Calculated properties

Pb₃ZnSe₄ (space group #221) was studied in TASK (remark: doubtful), where its DOS near EF (about ±0.4 eV) equals 0.123 states/eV per atom.

Within HSEsol, Zr substituting for Hf in Hf2FeIr2CuGa2 (space group P-4m2) (25% Zr) is found to have a DOS near EF (about ±0.4 eV) of 0.347 states/eV per atom, a degree of spin polarisation around EF of 35.47 %, a total spin moment per cell of 4.733 μB and a highest spin moment of any atom of 2.760 μB.

Within OFR2, InAgAu₂Co (space group #156) is found to have a DOS near EF (about ±0.4 eV) of 0.612 states/eV per atom, a degree of spin polarisation around EF of -45.95 % and a highest spin moment of any atom of 1.681 μB.

In experiments on V2MgO4 (I41/amd), the ordered moment is 0.7 μB (for V, neutron diffraction). Within hybrid DFT (HSE06), V₂MgO₄ (space group #141) is found to have a DOS near EF (about ±0.4 eV) of 0.000 states/eV per atom and a highest spin moment of any atom of 1.636 μB.

Within HLE17, neutral Nb on the Mo site (Nb_Mo) in NbMo₂TiC₄ (space group #2) (32-atom supercell) is found to have a DOS near EF (about ±0.4 eV) of 0.364 states/eV per atom.

Pt₆Te₇I (space group #6) (pair in the middle configuration) was studied in HISS, where its DOS near EF (about ±0.4 eV) equals 0.302 states/eV per atom.

A Zn atom occupying an Au lattice site (Zn_Au) (site 1 of 3) in SnAuSb (space group #146) (1/12 substitution) was studied in hybrid DFT (HSE06), where its DOS near EF (about ±0.4 eV) equals 0.367 states/eV per atom.

Within SCAN+rVV10, a neutral Pd monovacancy (V_Pd) in Ni₃PdCaB (space group #191) (36-atom supercell) is found to have a DOS near EF (about ±0.4 eV) of 0.548 states/eV per atom.

A neutral C monovacancy (V_C) (site 1 of 4) in Ge₇SiC₄ (space group #156) (36-atom supercell) was studied in BEEF-vdW, where its DOS near EF (about ±0.4 eV) equals 0.167 states/eV per atom.

Within hybrid DFT (HSE06), neutral Ga on the Zr site (Ga_Zr) (6-fold site) in GaZr₄C₃ (space group #194) (48-atom supercell) is found to have a DOS near EF (about ±0.4 eV) of 0.184 states/eV per atom.

A neutral Ru monovacancy (V_Ru) (site 1 of 4) in Al₈CuCoRu₆ (space group #123) (32-atom supercell) was studied in hybrid DFT (HSE06), where its DOS near EF (about ±0.4 eV) equals 0.332 states/eV per atom.

A neutral Al-on-I antisite (next to 1 I and 4 La) in La3Al2I2 (space group P-1) (28-atom cell) was studied in DFT (r2SCAN), where its DOS near EF (about ±0.4 eV) equals 0.597 states/eV per atom.

Within DFT (PBEsol), a Zn atom occupying an Ir lattice site (Zn_Ir) in tetragonal IrV (1/16 substitution) is found to have a DOS near EF (about ±0.4 eV) of 0.974 states/eV per atom.

A neutral Nb monovacancy (V_Nb) in NbTi₄N₄ (space group #87) (36-atom supercell) was studied in DFT (PBEsol), where its DOS near EF (about ±0.4 eV) equals 0.401 states/eV per atom.

Within r²SCAN+D3(BJ)-ATM+SOC, a neutral Rh-on-Zr antisite in ZrIrRhIn (space group I-4m2) (32-atom cell) is found to have a DOS near EF (about ±0.4 eV) of 0.345 states/eV per atom.

Within optB88-vdW, a neutral In-on-P antisite in In2GaP2As (space group P-3m1) (24-atom cell) is found to have a DOS near EF (about ±0.4 eV) of 0.384 states/eV per atom.

Within hybrid DFT (HSE06), CuCaO₂ (space group #65) is found to have a DOS near EF (about ±0.4 eV) of 0.144 states/eV per atom.

A Mo atom occupying a Ta lattice site (Mo_Ta) (site 3 of 3) in TiTa₆C₇ (space group #166) (with 5.56% molybdenum) was studied in MS-B86bl, where its DOS near EF (about ±0.4 eV) equals 0.311 states/eV per atom.

CuNpCsS₃ (space group #63) was studied in PBEsol+SOC, where its DOS near EF (about ±0.4 eV) equals 0.855 states/eV per atom, its highest spin moment of any atom equals 2.781 μB and its maximum absolute site-resolved orbital moment m_orb equals 2.962 μB.

O substituting for N (3-fold site) in W2N3 (space group P63/mmc) (1 in 24) was studied in hybrid DFT (HSE06), where its DOS near EF (about ±0.4 eV) equals 0.245 states/eV per atom.

Neutral Pd on the Ta site (Pd_Ta) in AuPd₉Ta₂ (space group #123) (24-atom supercell) was studied in rSCAN, where its DOS near EF (about ±0.4 eV) equals 0.637 states/eV per atom.

A neutral Pt monovacancy (V_Pt) in ZnPtBa (space group #194) (36-atom supercell) was studied in hybrid DFT (HSE06), where its DOS near EF (about ±0.4 eV) equals 0.372 states/eV per atom.

Cu₅Pd₅Y₂ (space group #47) was studied in r²SCAN+SOC, where its DOS near EF (about ±0.4 eV) equals 0.311 states/eV per atom.

U₄Te₃O₄ (space group #139) was studied in PBEsol+SOC (remark: doubtful), where its DOS near EF (about ±0.4 eV) equals 1.753 states/eV per atom.

Within optB88-vdW, Te substituting for P in AsP (space group R-3m) (1 in 26) is found to have a DOS near EF (about ±0.4 eV) of 0.215 states/eV per atom.

Within r²SCAN+SOC, W substituting for Mo in TaNbMo2 (space group P4/mmm) (12.5% W) is found to have a DOS near EF (about ±0.4 eV) of 0.725 states/eV per atom.

InAlPt₃Pd₃ (space group #12) was studied in DFT (r2SCAN), where its DOS near EF (about ±0.4 eV) equals 0.705 states/eV per atom, its isotropic shear modulus μ (Hill approximation) equals 62.30 GPa, its E_Hill equals 169.4 GPa, its mixing energy relative to Pd₆AlIn and Pt₆AlIn in the Fm3̄m structure equals -5.902 meV/atom, its Poisson's ratio νH in the Hill approximation equals 0.359 and its speed of sound (longitudinal, polycrystalline) equals 4.481 km s⁻¹.

Within DFT (r2SCAN), a neutral Ir-on-Si antisite in Sr2IrCoSi2 (space group P-4m2) (24-atom cell) is found to have a DOS near EF (about ±0.4 eV) of 0.619 states/eV per atom.

The (100) surface plane of Cu₂Ti (space group #63) (3.9 Å thick layer) was studied in DFT (r2SCAN), where its DOS near EF (about ±0.4 eV) equals 1.037 states/eV per atom.

A Bi atom occupying a Ti lattice site (Bi_Ti) in TiSi₂ (space group #153) (1/9 substitution) was studied in r²SCAN+SOC, where its DOS near EF (about ±0.4 eV) equals 0.385 states/eV per atom.

Within DFT (r2SCAN), a neutral N monovacancy (V_N) in PdTi₂N (space group #194) (32-atom supercell) is found to have a DOS near EF (about ±0.4 eV) of 0.757 states/eV per atom.

Within hybrid DFT (HSE06), a neutral Se monovacancy (V_Se) (site 5 of 8) in MoWNb₂Se₈ (space group #1) (24-atom supercell) (remark: doubtful: the average over energy may be far from the value at the Fermi level itself, and can even change the other way) is found to have a DOS near EF (about ±0.4 eV) of 0.184 states/eV per atom.